[DFT-r2SCAN] Co2HfSi2 (I4/mmm, tetragonal): cell parameter a = 3.698 Å, c-axis lattice parameter = 9.554 Å, theoretical density = 8.960 g cm⁻³, average nearest-neighbor distance ⟨dNN⟩ = 2.347 Å, shortest bond length from Hf to its first coordination sphere = 2.862 Å, longest Hf–neighbour distance in the first coordination sphere = 3.021 Å
[DFT-r2SCAN] InGa3As4 (R3m, rhombohedral): cell parameter a = 4.084 Å, c-axis lattice parameter = 40.15 Å, theoretical density = 5.359 g cm⁻³, average nearest-neighbor distance ⟨dNN⟩ = 2.471 Å
[DFT-r2SCAN] Ta5Ru3 (P4/mmm, tetragonal): cell parameter a = 3.170 Å, c-axis lattice parameter = 12.97 Å, theoretical density = 15.39 g cm⁻³, average nearest-neighbor distance ⟨dNN⟩ = 2.745 Å
[DFT-r2SCAN] In3BN3P (P3m1, trigonal), -1% biaxial strain in the (11-20) plane: cell parameter a = 3.430 Å, c-axis lattice parameter = 11.40 Å, theoretical density = 6.071 g cm⁻³, average nearest-neighbor distance ⟨dNN⟩ = 1.976 Å, shortest bond length from In to its first coordination sphere = 2.120 Å, longest In–neighbour distance in the first coordination sphere = 2.145 Å
[DFT-r2SCAN] InGaAl2N4 (C2/m, monoclinic), at 7.5 GPa: cell parameter a = 9.921 Å, b = 2.970 Å, c-axis lattice parameter = 5.178 Å, theoretical density = 6.508 g cm⁻³, average nearest-neighbor distance ⟨dNN⟩ = 2.038 Å, shortest bond length from Ga to its first coordination sphere = 2.128 Å
[DFT-r2SCAN] Mg3V2O8 (Cmce, orthorhombic): cell parameter a = 6.032 Å, b = 11.44 Å, c-axis lattice parameter = 8.288 Å, theoretical density = 3.516 g cm⁻³, average nearest-neighbor distance ⟨dNN⟩ = 1.788 Å, shortest bond length from O to its first coordination sphere = 1.695 Å; vs expt.: a = 6.065, b = 11.442, c = 8.316 Å (orthorhombic, powder XRD, on the paper's own axes), density 3.473 g/cm³ (orthorhombic, calculated crystallographic density)
[DFT-r2SCAN] Ba2Cu3AgO4 (C2/m), -2% uniaxial strain along [010]: cell parameter a = 11.62 Å, b = 5.561 Å, c-axis lattice parameter = 5.898 Å, theoretical density = 6.278 g cm⁻³, average nearest-neighbor distance ⟨dNN⟩ = 2.003 Å, shortest bond length from Ag to its first coordination sphere = 2.101 Å
[DFT-r2SCAN] thortveitite (Sc2Si2O7) (C2/m, monoclinic): cell parameter a = 6.513 Å, b = 8.499 Å, c-axis lattice parameter = 4.688 Å, theoretical density = 3.386 g cm⁻³, average nearest-neighbor distance ⟨dNN⟩ = 1.708 Å, interaxial angle β in the conventional cell = 102.8 degrees; vs expt.: a = 6.503, b = 8.498, c = 4.682 Å (structure refinement, on the paper's own axes), density 3.3 g/cm³ (thortveitite)
[DFT-r2SCAN] MgP4 (P2_1/c, monoclinic), at 2.5 GPa: cell parameter a = 5.091 Å, b = 5.032 Å, c-axis lattice parameter = 7.475 Å, theoretical density = 2.602 g cm⁻³, average nearest-neighbor distance ⟨dNN⟩ = 2.248 Å, shortest bond length from Mg to its first coordination sphere = 2.586 Å; vs expt.: MgP4 (CdP4 type, P21/c) at ambient pressure: density 2.56 g/cm³ (powder, directly measured density); MgP4 (P21/c): a = 5.144, b = 5.085, c = 7.526 Å (on the paper's own axes)
[DFT-r2SCAN] RuPSe (P2_1/c, monoclinic), at 9 GPa: cell parameter a = 5.834 Å, b = 5.865 Å, c-axis lattice parameter = 5.923 Å, theoretical density = 7.474 g cm⁻³, average nearest-neighbor distance ⟨dNN⟩ = 2.350 Å, shortest bond length from Se to its first coordination sphere = 2.349 Å; vs expt.: RuPSe (arsenopyrite type, P21/c) at ambient pressure: density 7.14 g/cm³ (298 K, X-ray density)
[DFT-r2SCAN] LaAgHgGa2 (F222, orthorhombic): cell parameter a = 6.309 Å, b = 6.326 Å, c-axis lattice parameter = 10.88 Å, theoretical density = 8.976 g cm⁻³, average nearest-neighbor distance ⟨dNN⟩ = 2.730 Å, mean interatomic distance between mercury and its 4 nearest neighbouring atoms = 2.689 Å
[DFT-r2SCAN] BaAuCu (P-6m2, hexagonal): cell parameter a = 4.566 Å, c-axis lattice parameter = 4.393 Å, theoretical density = 8.329 g cm⁻³, average nearest-neighbor distance ⟨dNN⟩ = 2.901 Å
[DFT-r2SCAN] Zn3GaAl (P6_3mc, hexagonal): cell parameter a = 2.809 Å, c-axis lattice parameter = 22.39 Å, theoretical density = 6.358 g cm⁻³, average nearest-neighbor distance ⟨dNN⟩ = 2.737 Å
[DFT-r2SCAN] Ni2SnSb (P-6m2, hexagonal), -1.2% biaxial strain in the (0001) plane: cell parameter a = 3.891 Å, c-axis lattice parameter = 5.129 Å, theoretical density = 8.837 g cm⁻³, average nearest-neighbor distance ⟨dNN⟩ = 2.559 Å, shortest bond length from Sn to its first coordination sphere = 2.595 Å, longest Sn–neighbour distance in the first coordination sphere = 2.595 Å
[DFT-r2SCAN] Ge4Si3C (Pm, monoclinic): cell parameter a = 6.497 Å, b = 3.731 Å, c-axis lattice parameter = 6.526 Å, theoretical density = 4.303 g cm⁻³, average nearest-neighbor distance ⟨dNN⟩ = 2.190 Å, interaxial angle β in the conventional cell = 109.3 degrees
[DFT-r2SCAN] MgGa2SiN4 (I-42m, tetragonal): cell parameter a = 4.540 Å, c-axis lattice parameter = 8.515 Å, theoretical density = 4.690 g cm⁻³, average nearest-neighbor distance ⟨dNN⟩ = 1.842 Å, shortest bond length from Si to its first coordination sphere = 1.752 Å, longest Si–neighbour distance in the first coordination sphere = 1.752 Å
[r2SCAN+D3(BJ)] YAsSe4 (P-1, triclinic), at 0.5 GPa: cell parameter a = 6.816 Å, b = 6.946 Å, c-axis lattice parameter = 6.953 Å, theoretical density = 4.943 g cm⁻³, average nearest-neighbor distance ⟨dNN⟩ = 2.408 Å, average distance from the As site to its 4 nearest neighbors = 2.329 Å
[DFT-r2SCAN] Hg3Zn2Te5 (I-4m2, tetragonal): cell parameter a = 4.509 Å, c-axis lattice parameter = 32.04 Å, theoretical density = 6.986 g cm⁻³, average nearest-neighbor distance ⟨dNN⟩ = 2.736 Å, shortest bond length from Te to its first coordination sphere = 2.674 Å, longest Te–neighbour distance in the first coordination sphere = 2.833 Å
[DFT-r2SCAN] Mo4Pt3Ag (Cmm2, orthorhombic): cell parameter a = 5.474 Å, b = 9.008 Å, c-axis lattice parameter = 4.975 Å, theoretical density = 14.58 g cm⁻³, average nearest-neighbor distance ⟨dNN⟩ = 2.734 Å
[DFT-r2SCAN] B3AlP3As (Amm2, orthorhombic), at 4.5 GPa: cell parameter a = 3.350 Å, b = 6.855 Å, c-axis lattice parameter = 9.708 Å, theoretical density = 3.385 g cm⁻³, average nearest-neighbor distance ⟨dNN⟩ = 2.048 Å, shortest bond length from As to its first coordination sphere = 2.023 Å
[DFT-r2SCAN] ScZr4Cu (P4/mmm, tetragonal): cell parameter a = 3.206 Å, c-axis lattice parameter = 12.55 Å, theoretical density = 6.095 g cm⁻³, average nearest-neighbor distance ⟨dNN⟩ = 3.007 Å
[DFT-r2SCAN] Nb5Pd (Cmmm): cell parameter a = 4.660 Å, b = 13.51 Å, c-axis lattice parameter = 3.320 Å, theoretical density = 9.072 g cm⁻³, average nearest-neighbor distance ⟨dNN⟩ = 2.788 Å
[DFT-HSE06] In2Al3As2Sb3 (R3m, rhombohedral), -1.5% biaxial strain in the (0001) plane: cell parameter a = 4.281 Å, c-axis lattice parameter = 53.56 Å, theoretical density = 4.838 g cm⁻³, average nearest-neighbor distance ⟨dNN⟩ = 2.601 Å, shortest bond length from In to its first coordination sphere = 2.631 Å, longest In–neighbour distance in the first coordination sphere = 2.828 Å
[DFT-r2SCAN] WPd3 (I4/mmm, tetragonal), -1% uniaxial strain along [110]: cell parameter a = 3.831 Å, c-axis lattice parameter = 8.020 Å, theoretical density = 14.20 g cm⁻³, average nearest-neighbor distance ⟨dNN⟩ = 2.693 Å, shortest bond length from Pd to its first coordination sphere = 2.693 Å, longest Pd–neighbour distance in the first coordination sphere = 2.773 Å